Simulation summary

MACE-MPA-0 (machine-learned potential) run on As3 In6 N1 P2 in P3m1, trigonal finished: volume = 26 Å³/atom
PW91 run on As1 Au1 Cl1 Sb1 in P3m1, trigonal, pressure: 2 GPa finished: volume = 23 Å³/atom
revPBE run on Cr3 Si4 Ta1 in R3, rhombohedral, +3% strain applied along the [0001] axis finished: volume = 14 Å³/atom
PET-OMAD-S (machine-learned potential) run on Al1 Cu2 Ir1 in R3m, rhombohedral, pressure: 5 GPa finished: volume = 12 Å³/atom
SevenNet-0 (machine-learned potential) run on wurtzite InSb, -0.8% strain applied along the [1-100] axis finished: volume = 36 Å³/atom [experimental value: unstrained InSb (F-43m): volume 34.12 Å³/atom (diffraction)]
SevenNet-0 (machine-learned potential) run on Ca1 In3 Sn3 Zr1 in P4mm, tetragonal finished: volume = 25 Å³/atom
LAK run on As1 Mo1 in P6₃/mmc, hexagonal finished: volume = 17 Å³/atom
PBE run on H1 Lu1 O2 in Pmn2₁, orthorhombic finished: volume = 11 Å³/atom